columbium carbide [Cmcm, No. 63]
functional: HSE06
calculated E_gap: 0.00 eV
experiment: NbC (Fm-3m): band gap 0 eV (a metal, no gap)

HfRh2Zn [Fm-3m]
functional: HSE06
E_form: -1.06 eV atom⁻¹